Computed values

monoclinic HfO$_{2}$(010) slab, slab thickness = 5.2 Å by HSE06@PBE -> calculated minimum direct band gap 3.431 eV; vs experiment: bulk HfO2 (monoclinic, P21/c): smallest direct gap = 5.61 eV (powder, 300 K, diffuse reflectance)
tetragonal O$_{2}$Zr(100) slab, slab thickness = 9.0 Å by r2SCAN -> calculated minimum direct band gap 3.562 eV; vs experiment: O2Zr (tetragonal, P42/nmc): smallest direct gap = 5.87 eV (film, nanostructure, 5 nm layers in Al2O3 nanolaminate, Al2O3 absorption subtracted, optical transmission and reflection)
ordered In$_{0.5}$Ga$_{0.5}$N(11$\bar{2}$0) slab [R3m, #160], slab thickness = 5.0 Å by PBEsol -> calculated minimum direct band gap 0.668 eV; vs experiment: In0.5Ga0.5N (alloy, wurtzite, P63mc): band gap = 1.75 eV (film, 295 K, optical absorption)
AuInTe2 [P3m1], (11-20) surface, 4.5 Å film by PBEsol -> calculated minimum direct band gap 1.714 eV
2H-WSSe [P63mc], sheet, 2 layers by HSE06@PBE -> calculated minimum direct band gap 1.587 eV; vs experiment: WSSe (alloy, P63/mmc): optical gap = 1.77 eV (1 layer, micro-photoluminescence peak)
fluorite F$_{2}$Sr(110) slab, slab thickness = 10.0 Å by PBEsol -> calculated minimum direct band gap 5.611 eV
Hg$_{3}$S$_{2}$Se(100) slab [I$\bar{4}$m2, #119], slab thickness = 8.4 Å by PBEsol -> calculated minimum direct band gap 0.586 eV
orthorhombic Ag2SO4 [Fddd], (010) surface, 5.7 Å film by HSE06@PBE -> calculated minimum direct band gap 3.228 eV